Q: What does PET-MAD-S 1.6 (machine-learned potential) give for MgS2 in R-3m, rhombohedral?
A: The V/N is 20 Å3/atom.

Q: What does SCAN+rVV10 give for TiSn3O8 in C222?
A: The V/N is 13 Å3/atom.

Task: estimate the HSE12s result for B2PSb in C2/m.
Answer: calculated bandgap 0.0 eV

Q: What does HSE give for FrCsAg2Te2 in P-3m1, trigonal?
A: The wavenumber of the lowest-lying optical phonon at the Brillouin zone centre (negative if imaginary) is 32.47 cm^-1.

Q: What does PET-OMAD-S+D3(BJ) (machine-learned potential) give for AuCuSc2Te4 in I-42m?
A: The wavenumber of the lowest-lying optical phonon at the Brillouin zone centre (negative if imaginary) is -29.67 cm^-1.

Task: estimate the vdW-DF-cx result for ordered Sn0.5Ge0.5S in Cm, monoclinic (remark: doubtful: the reference from which the result counts may be unsound).
Answer: ΔEf -0.5 eV per atom

Q: What does r²SCAN give for SiC (silicon carbide) in C2/m, monoclinic (-3.6% uniaxial strain parallel to [100]) (remark: without LO-TO splitting)?
A: The highest optical phonon frequency at Γ is 1000 cm^-1.
Experimentally, unstrained SiC (3C (zinc blende), F-43m) has a highest zone-centre phonon of 797.5 cm⁻¹ (292 K, FTIR reflectance).

Task: estimate the GGA-PBEsol result for Cs3Rb3ZnHg2Te3 in Imm2, orthorhombic (remark: doubtful).
Answer: direction-averaged hole mass mh (harmonic mean) 1.349 m₀

Task: estimate the r2SCAN+D3(BJ) result for Pt3Se4Te2 in P3m1, trigonal.
Answer: wavenumber of the lowest-lying optical phonon at the Brillouin zone centre (negative if imaginary) 30.45 cm^-1

Q: What does GGA-PBEsol give for BiAlPAs in P-4m2, tetragonal (constrained to the TlAlPAs lattice)?
A: The electronic density of states near the Fermi level (within about 0.2 eV) is 0.205 states/eV per atom.

Task: estimate the HSE result for PbSi4GeC4 in Cm, monoclinic.
Answer: ΔEf 0.3 eV per atom

Q: What does Stillinger-Weber (force field) give for Hg4S3Se in Pmn21?
A: The V/N is 26 Å3/atom.

Task: estimate the HSE06+D3(BJ) result for AuSeO3 in P-1, triclinic.
Answer: calculated min. direct gap 1.027 eV

Q: What does LDA+SOC give for Sr3FeCu2O6 in C2/m, monoclinic (constrained to the Ca3FeCu2O6 lattice)?
A: The total magnetic moment per atom is 0.3 μB/atom.

Q: What does GGA-PBEsol give for Pt2PdAu3 in P-3m1, trigonal?
A: The second-order elastic constant C33 is 293.1 GPa, the second-order elastic constant C44 is 32.40 GPa, the ω_max(Γ) of the simulation cell is 191.9 cm^-1, the VRH Poisson's ratio is 0.396, the vL (polycrystal) is 3.842 km/s and the transverse acoustic velocity vT in polycrystalline form is 1.596 km/s.

Q: What does PET-OMAD-S (machine-learned potential) give for B3As2Sb in P3m1, trigonal?
A: The bulk modulus is 120 GPa.